Calculated properties

[BEEF-vdW] tetragonal magnesium manganese silicide MgMnSi(100) in P4/nmm, #129, 5.7 Å thick: E_vac − EF = 4.3 eV
[PET-MAD-S 1.6 (machine-learned potential)] orthorhombic strontium indium aluminum silicide Sr₃InAlSi₂ in Imm2, #44: softest optical mode frequency at q = 0 (negative if unstable) = 72.71 1/cm
[DFT (LDA)] tetragonal ordered KLiS₀.₅Se₀.₅ in P4mm, #99, neutral potassium vacancy (VK) (14-fold site), 24-atom supercell: calculated largest spacing between adjacent energy levels near the Fermi level = 2.677 eV, calculated E_gap (HOMO-LUMO) = 0.000 eV
[DFT-PBEsol] tetragonal lanthanum palladium oxide La₂Pd₂O₅ in P4₂/m, #84, substitutional indium on the palladium site (InPd), sublattice concentration 1/8 (remark: doubtful: the moment doesn't fit the electron count, so bands are partly filled on this k-mesh): total magnetic moment per cell = 0.701 Bohr magnetons, maximum local spin moment = 0.200 Bohr magnetons
[DFT-HSE06] ScPd5Te in P4/mmm, I substituting for Te, 1 in 4: electronic DOS in a window of about ±0.4 eV centered on the Fermi energy = 0.271 states/eV per atom
[DFT-r2SCAN] monoclinic Sn₂Pt₃SeS₉ in Cm, #8, two-dimensional structure, layer count 1 (remark: doubtful): CBM depth below vacuum = 4.9 eV
[DFT-HSE06] hexagonal Ti₃SiN₂ in P6₃/mmc, #194, substitutional aluminum on the silicon site (AlSi), sublattice concentration 1/8: electronic DOS in a window of about ±0.4 eV centered on the Fermi energy = 0.261 states/eV per atom
[DFT-HSE06] tetragonal Ni₅GeS₂ in I4/mmm, #139, two-dimensional structure, number of layers: 2: electronic DOS in a window of about ±0.2 eV centered on the Fermi energy = 0.420 states/eV per atom
[DFT-r2SCAN] BiNbO4 in P-1, H substituting for O (site 8 of 8), 3.12% H: calculated largest spacing between adjacent energy levels near the Fermi level = 2.754 eV, calculated E_gap (HOMO-LUMO) = 0.000 eV; vs experiment: BiNbO4 (P-1): optical gap = 3.36 eV (at an unstated temperature, by diffuse reflectance, on a polycrystal)
[DFT-HSE06] orthorhombic barium gallium silicide BaGa₂Si₂(100) in Cmcm, #63, 4.3 Å thick (remark: doubtful: it includes the strain energy of another functional's geometry): surface energy = 0.8 J/m2
[DFT (LDA)] triclinic In₆P₂As₃Sb in P1, #1, substitutional selenium on the phosphorus site (SeP) (site 1 of 2), sublattice concentration 1/4 (remark: doubtful: it includes the strain energy of another functional's geometry): substitution energy E_sub = -0.2 eV
[DFT-r2SCAN] trigonal cobalt nickel germanide Co₅Ni₂Ge₄ in P3m1, #156, neutral antisite germanium on the cobalt sublattice (GeCo) (next to 1 Co, 6 Ge and 4 Ni), 33-atom cell, chemical potentials of the pure elements: ΔEf = 0.3 eV
[mBEEF] tetragonal Sc₂ZrGa₉ intermetallic in P4/mmm, #123: electronic DOS in a window of about ±0.4 eV centered on the Fermi energy = 0.382 states/eV per atom
[DFT-r2SCAN] Mn3Co2 in C2/c: bulk elastic modulus = 307 GPa
[r2SCAN+SOC] Ta4Nb5 in P-3m1, (10-10) surface, 8.0 Å film: electronic DOS in a window of about ±0.2 eV centered on the Fermi energy = 1.248 states/eV per atom
[DFT-r2SCAN] tetragonal hafnium silicide Hf₃Si₂ in P4/mbm, #127, substitutional bismuth on the silicon site (BiSi), sublattice concentration 1/12: cell parameter a = 7.061 angstrom, c = 3.690 angstrom, average distance from the impurity site to the 9 nearest atoms = 2.874 angstrom, volume change per atom = 2.570 %
[r2SCAN+SOC] orthorhombic WSi₂C₃(010) in Imm2, #44, 14.3 Å thick: calculated electronic band gap = 0.0 eV
[DFT-PBEsol] tetragonal Ru₂CoAl₃ intermetallic in P4/mmm, #123, neutral ruthenium vacancy (VRu), 24-atom cell, chemical potentials of the pure elements: ΔEf = 1.4 eV
[DFT-r2SCAN] Zr5CuSb3 in P63/mcm, Au substituting for Cu, 1 in 4: electronic DOS in a window of about ±0.4 eV centered on the Fermi energy = 0.542 states/eV per atom
[DFT-r2SCAN] tetragonal niobium zinc silicide Nb₄ZnSi in P4/mcc, #124, substitutional germanium on the silicon site (GeSi), sublattice concentration 1/4: substitution energy E_sub = 0.6 eV
[r2SCAN+rVV10] triclinic ordered PtS₀.₂₅Se₁.₅Te₀.₂₅ in P1, #1, substitutional antimony on the sulfur site (SbS), sublattice concentration 1/4: electronic DOS in a window of about ±0.4 eV centered on the Fermi energy = 0.215 states/eV per atom
[DFT-HSE06] monoclinic ordered In₀.₅Ga₀.₂₅Al₀.₂₅P in Pc, #7, neutral aluminum vacancy (VAl), 32-atom supercell (remark: doubtful: a missing or small moment may come from starting with too little spin, or none): calculated largest spacing between adjacent energy levels near the Fermi level = 0.957 eV, calculated E_gap (HOMO-LUMO) = 0.000 eV, total magnetic moment per cell = 0.000 Bohr magnetons, maximum local spin moment = 0.000 Bohr magnetons; vs experiment: undoped In0.5Ga0.25Al0.25P (alloy, F-43m): band gap = 2.25 eV (disordered alloy, at direct-indirect crossover composition)
[DFT (LDA)] tetragonal gallium tantalum oxide GaTaO₄(110) in I4₁md, #109, 11.6 Å thick (remark: doubtful: it includes the strain energy of another functional's geometry): surface energy = 1.4 J/m2
[DFT-PBEsol] Bi3Te2S in P-3m1, Pt substituting for Bi (next to 3 S), 1 in 18 (remark: doubtful: it includes the strain energy of another functional's geometry): substitution energy E_sub = 1.4 eV
[DFT-PBEsol] trigonal Co₃Ni₅Cu₂ intermetallic in P3m1, #156, substitutional aluminum on the nickel site (AlNi) (site 5 of 5), 20% Al doping (remark: doubtful): total magnetic moment per cell = 7.278 Bohr magnetons
[DFT-PBEsol] A15 PdV₃: Poisson's ratio νH in the Hill approximation = 0.323, vL (polycrystal) = 6.416 km s⁻¹, S-wave velocity of the polycrystalline material = 3.278 km s⁻¹, Debye characteristic temperature from elastic data = 460.3 K
[vdW-DF2] Hf4TiS10 in P-3m1, Sb substituting for Ti, 1 in 4 (remark: doubtful: the moment doesn't fit the electron count, so bands are partly filled on this k-mesh): total magnetic moment per cell = 0.558 Bohr magnetons, maximum local spin moment = 0.077 Bohr magnetons
[DFT-r2SCAN] Si4CGe3 in Pmm2, neutral Si-on-Ge antisite (site 2 of 2), 32-atom cell: average nearest-neighbor outward relaxation at the defect site = -0.031 angstrom, maximum displacement of a host atom from its unrelaxed position = 0.033 angstrom
[TASK] monoclinic NaSbSeS in P2/m, #10: electron effective mass m* = 0.27 m₀
[DFT-PBEsol] tetragonal MoAl intermetallic in P4/nmm, #129, (100) surface, 4.8 Å thick: surface energy = 2.8 J/m2
[DFT-PBEsol] monoclinic Sr₂AgGa intermetallic in P2₁/m, #11, neutral strontium vacancy (VSr) (next to 4 Ag and 3 Ga), 32-atom supercell: electronic DOS in a window of about ±0.4 eV centered on the Fermi energy = 0.755 states/eV per atom
[SevenNet-0 (machine-learned potential)] orthorhombic Al₃PAs₂ in Cmc2₁, #36: average volume per atom = 23 Å3/atom